At the rVV10 level, VTaCSe2 (P3m1) shows an electronic DOS in a window of about ±0.2 eV centered on the Fermi energy of 0.245 states/eV per atom. According to hybrid DFT (HSE06), TiW4 intermetallic (R-3m) (in the unit cell of TiTa4) has a lowest zone-center optical phonon frequency (negative if imaginary) of 129.8 cm^-1. At the DFT (PBEsol) level, Ga2In5P7 (Imm2) shows a bulk modulus B_0 of 70 GPa. According to MACE-MPA-0 (machine-learned potential), Hf3ZrC (hafnium zirconium carbide) (Pm-3m) has a volume per atom of 19.0 A^3/atom. At the DFT (LDA) level, 2H-NbSe2 (P63/mmc) (+4.5% [1-100]/[0001] shear strain) shows an electronic DOS in a window of about ±0.2 eV centered on the Fermi energy of 0.929 states/eV per atom, an energy relative to the unstrained structure of 0.360 meV/atom and a τ of 0.076 GPa. At the PET-OMat-S (machine-learned potential) level, CaZnPb2As4 (calcium zinc lead arsenide) (I-4) shows an E_f of -0.13 eV per atom. At the PET-OMat-S (machine-learned potential) level, Hf2Zr2CN3 (P4mm) shows a bulk modulus B_0 of 234 GPa. According to hybrid DFT (HSE06), CdZn7S8 (cadmium zinc sulfide) (P3m1) has a theoretical minimum direct band gap of 2.838 eV. According to WC, TaNiCuAl intermetallic (F-43m) has an electronic DOS in a window of about ±0.2 eV centered on the Fermi energy of 0.481 states/eV per atom and a mean Fermi speed of 4.385 10⁵ m/s. In experiments on MoTe2 (P63/mmc) at ambient pressure, the band gap is 1.0 eV (indirect, bulk). According to hybrid DFT (HSE06), 2H-MoTe2 (under an applied pressure of 1 GPa) has a theoretical bandgap energy of 1.11 eV. At the PET-OMAD-S (machine-learned potential) level, Si5C3Ge2 (I-4m2) (-0.8% isotropic strain within the (001) plane) (remark: without LO-TO splitting) shows an ω_max(Γ) of 732 cm^-1. According to DFT (r2SCAN), CdCu4O5 (cadmium copper oxide) (I-4m2) has a volume per atom of 12.0 A^3/atom. Measurements on S (Fddd) at ambient pressure find a highest zone-centre phonon of 476.8 cm⁻¹ (vibrational spectroscopy below 20 K). At the HSE06+D3 level, S (Cmme) (under an applied pressure of 1 GPa) (remark: without LO-TO splitting) shows an ω_max(Γ) of 778 cm^-1. At the vdW-DF2 level, Al2LaCu (F-43m) (remark: doubtful: it includes the strain energy of another functional's geometry) shows an E_f of -0.19 eV per atom. According to PET-OMat-S (machine-learned potential), ZrV2N3 (zirconium vanadium nitride) (P4/mmm) has an E_f of -1.20 eV per atom. At the DFT (PBEsol) level, GaAl2PAs2 (I-4m2) (+2.4% isotropic strain within the (001) plane) shows a theoretical bandgap energy of 1.05 eV. At the hybrid DFT (HSE06) level, Mg2SSe (P-4m2) (+0.5% isotropic strain within the (100) plane) shows a theoretical minimum direct band gap of 3.796 eV. According to PET-OMat-S (machine-learned potential), RuPd3 intermetallic (Pm-3m) has a polycrystalline longitudinal sound velocity of 4.887 km s⁻¹, a polycrystalline transverse sound velocity of 2.543 km s⁻¹ and an elastic Debye temperature θ_D of 344.5 K. According to rVV10, VPtTe4 (P-3m1) has an E_f of -0.28 eV per atom. According to SCAN, ScYN2 (scandium yttrium nitride) (P-3m1) has a theoretical bandgap energy of 0.39 eV. At the DFT (PBEsol) level, Ba2Sn3O8 (barium tin oxide) (C2/m) (+1.5% isotropic strain within the (001) plane) shows an energy relative to the unstrained structure of 2.751 meV/atom and a mean biaxial stress (tension positive) of 1.798 GPa. At the DFT (PBEsol) level, HfNbN2 (Pmm2) shows a lowest zone-center optical phonon frequency (negative if imaginary) of 163.7 cm^-1, an electron-phonon coupling constant λ of 0.454 and an electronic mean free path at T = 300 K of 4.483 nm. According to DFT (PBEsol), AlInPBi (Pmm2) has a bulk modulus B_0 of 53 GPa. According to PBE0, KBiTi2O6 (potassium bismuth titanium oxide) (P4mm) (remark: doubtful: it relaxed to a cell whose proportions differ from the given one's by over 8%) has a volume per atom of 13.4 A^3/atom.